DFT results

A neutral N vacancy defect in Li<sub>2</sub>HfN<sub>2</sub> (space group P-3m1, trigonal) (N-rich) was studied in r2SCAN+D4, where its energy of formation equals 4.95 eV. CoGa2Al6 (space group P-62m) was studied in r²SCAN, where its average volume per atom equals 15.6 Å³ per atom. Within a learned potential, on a structure that the potential relaxed and DFT didn't, Zr3C (space group I4/mmm) is found to have a mean atomic volume of the structure optimised with a machine-learned potential and not with DFT of 18.28 Å³ per atom, a MLIP formation energy (MLIP-relaxed structure, no DFT relaxation) of -0.435 eV atom⁻¹ and a ΔE<sub>MLIP</sub> vs. competing phases (MLIP-relaxed, not DFT-relaxed) of 131 meV per atom. Within r2SCAN+rVV10, CsK<sub>5</sub>Mg<sub>6</sub>F<sub>18</sub> (space group Cmcm, orthorhombic) is found to have a formation energy of -3.60 eV atom⁻¹. The (001) face of Al<sub>2</sub>V<sub>3</sub>O<sub>8</sub> (space group P4<sub>3</sub>2<sub>1</sub>2, tetragonal) was studied in r²SCAN, where its vacuum work function equals 4.20 eV. CsSi<sub>3</sub>BP<sub>4</sub> (space group Pbcm, orthorhombic) was studied in vdW-DF-cx, where its volumetric mass density equals 2.83 g/cc and its E<sub>compound</sub> − E<sub>competing</sub> phases equals 45 meV per atom. Within r²SCAN, CuAs (space group P6<sub>3</sub>/mmc, hexagonal) is found to have a volumetric mass density of 6.21 g/cc, an E<sub>compound</sub> − E<sub>competing</sub> phases of 208 meV per atom, a cohesive energy per atom of 3.18 eV atom⁻¹ and a density of states at the Fermi level of 0.47 per eV per atom. Within r2SCAN+rVV10, Na2Pt2In (space group P-3m1) is found to have a formation energy of -0.31 eV atom⁻¹. Within r2SCAN+rVV10, Pr<sub>3</sub>CBr<sub>5</sub> (space group C2/m, monoclinic) is found to have a volumetric mass density of 5.12 g/cc and an E<sub>compound</sub> − E<sub>competing</sub> phases of 15 meV per atom. Ni5Pt3O12 (space group R-3) was studied in r²SCAN, where its formation energy equals -0.90 eV atom⁻¹. Within RPBE, the (001) face of MnFe<sub>14</sub>Ge (space group Cmmm, orthorhombic) is found to have a H adsorption energy (RPBE) of -0.59 eV, a CH<sub>3</sub> adsorption energy (RPBE) of 0.58 eV and a relative adsorption energy E<sub>ad</sub>(H) − E<sub>ad</sub>(CH<sub>3</sub>) at the RPBE level of -1.17 eV. Within HSE06, GaAlO<sub>3</sub> (space group R3c, rhombohedral) is found to have a calculated minimum direct band gap of 5.97 eV. In the lab, GaAlO3 (alloy, R-3c) shows a band gap of 6.45 eV (film, XPS energy-loss onset). Within r²SCAN, the (12-38) face of MnFe<sub>6</sub>Co (space group R-3m, rhombohedral) is found to have a surface energy of 2.51 J/m^2. Within r²SCAN, Mg<sub>24</sub>Pt<sub>15</sub>Zn<sub>10</sub> (space group R3m, rhombohedral) is found to have an average volume per atom of 17.1 Å³ per atom. Ca<sub>17</sub>HgSb<sub>6</sub>(BO<sub>3</sub>)<sub>6</sub> (space group P31m, trigonal) was studied in r2SCANh, where its calculated E<sub>g</sub> equals 1.78 eV. Within r²SCAN, Ni2ZrSn (space group Fm-3m) is found to have a charge-current spin polarization P<sub>j</sub> (majority spin positive) of 0.00 %, a lowest plasma frequency ω<sub>p</sub> along any direction of 4.00 eV, a largest plasma energy ħω_p along any direction of 4.00 eV, a product of bulk resistivity and electron mean free path of 13.8 10⁻¹⁶ Ω m², a resistivity–mean free path product along the most favorable axis of 13.8 10⁻¹⁶ Ω m² and a worst-axis ρλ product of 13.8 10⁻¹⁶ Ω m². The (110) face of Hg<sub>2</sub>Nb<sub>2</sub>O<sub>7</sub> (space group Ima2, orthorhombic) was studied in r²SCAN (remark: may be polar), where its surface energy equals 1.43 J/m^2. Within r²SCAN, Lu<sub>3</sub>CuSiS<sub>7</sub> (space group P6<sub>3</sub>, hexagonal) is found to have a total magnetic moment per atom of 0.00 μ_B/atom. MoCrAl<sub>3</sub>Si (space group Pc, monoclinic) was studied in PBEsol, where its average volume per atom equals 13.9 Å³ per atom. Within r²SCAN, InHf<sub>9</sub>TaO<sub>21</sub> (space group P-1, triclinic) is found to have a total magnetic moment per atom of 0.00 μ_B/atom. Ir<sub>8</sub>Zn<sub>4</sub>GaSi<sub>3</sub> (space group P4/mmm, tetragonal) was studied in r²SCAN, where its bulk modulus equals 248 GPa. KInSe<sub>2</sub> (space group I4/mcm, tetragonal) was studied in r²SCAN, where its average volume per atom equals 28.8 Å³ per atom. Measurements on KInSe2 (C2/c) find a volume of 31.17 Å³/atom (diffraction). Within r²SCAN, LiInO<sub>2</sub> (space group R-3m, rhombohedral) is found to have a G of 50 GPa and a modulus of elasticity of 130 GPa. Within a learned potential, in random cells that it relaxed and DFT didn't, KSr<sub>4</sub>Ti<sub>2</sub>Ta<sub>6</sub>Ru<sub>16</sub>Sn<sub>8</sub> (space group I4/mmm, tetragonal) (pair: Ta Ti) is found to have an E<sub>ord</sub> (MLIP energies, cells relaxed with the MLIP and not DFT) of 4 meV per atom. AuCrO<sub>2</sub> (space group R-3m, rhombohedral) was studied in r2SCAN+U, where its total magnetic moment per atom equals 0.00 μ_B/atom. A neutral O vacancy in NaWO3 (space group Im-3) was studied in r²SCAN, where its total magnetic moment change ΔM upon vacancy formation equals 0.00 μ_B. Within r²SCAN, ScMo<sub>2</sub>As<sub>2</sub>S<sub>2</sub> (space group P6<sub>3</sub>/mmc, hexagonal) (no spin) is found to have a formation energy of -0.80 eV atom⁻¹. Within r²SCAN, Yb<sub>6</sub>Cu<sub>22</sub>Zn (space group Fm-3m, cubic) is found to have an E<sub>compound</sub> − E<sub>competing</sub> phases of 23 meV per atom and a density of states at the Fermi level of 0.55 per eV per atom. Within HSE06, ordered PtSb<sub>0.5</sub>P<sub>1.5</sub> (space group P2<sub>1</sub>, monoclinic) is found to have a calculated E<sub>g</sub> of 0.69 eV. Within r²SCAN, the (0001) surface of Co3Ni2BeGe3 (space group P63/mcm) is found to have a surface energy of 1.36 J/m^2. Within B3LYP, Ca<sub>15</sub>Sn<sub>16</sub>RuO<sub>48</sub> (space group R3, rhombohedral) is found to have an average volume per atom of 13.6 Å³ per atom. Within r²SCAN, Hf<sub>2</sub>ZrPbB<sub>5</sub> (space group Cmmm, orthorhombic) is found to have a total magnetic moment per atom of 0.00 μ_B/atom.